{"compound": "GaAlO3", "space_group": "R3m", "system": "+1.5% biaxial strain in the (0001) plane", "method": "rev-vdW-DF2", "mean atomic volume [Å³ per atom]": 10.0}
{"compound": "GaSb", "system": "-2% uniaxial strain parallel to [001]", "method": "PET-MAD-S 1.6 (machine-learned potential)", "mean atomic volume [Å³ per atom]": 28.7}
{"compound": "BN", "space_group": "No. 42", "system": "ε_biax = -3% in the (010) plane", "method": "rev-vdW-DF2", "mean atomic volume [Å³ per atom]": 8.4, "measured": "unstrained BN (F-43m): volume = 5.91 Å³/atom (diffraction)"}
{"compound": "hcp Ru", "space_group": "P63/mmc", "system": "at 4.5 GPa", "method": "LDA", "mean atomic volume [Å³ per atom]": 12.9, "measured": "Ru (P63/mmc) at ambient pressure: volume = 13.55 Å³/atom (diffraction)"}
{"compound": "ZnO", "system": "ε_biax = +1.6% in the (0001) plane", "method": "PET-MAD-S 1.6 (machine-learned potential)", "mean atomic volume [Å³ per atom]": 12.0, "measured": "unstrained ZnO (P63mc): volume = 11.80 Å³/atom (diffraction)"}
{"compound": "AlB2-type HfB₂", "space_group": "No. 191", "method": "PW91", "mean atomic volume [Å³ per atom]": 10.0, "measured": "volume = 9.90 Å³/atom (diffraction)"}
{"compound": "Ga₄SbP₃", "space_group": "No. 215", "method": "PBEsol", "mean atomic volume [Å³ per atom]": 22.0}
{"compound": "rock-salt ScS", "space_group": "Fm-3m", "method": "PBE", "mean atomic volume [Å³ per atom]": 17.8, "measured": "volume = 17.23 Å³/atom (diffraction)"}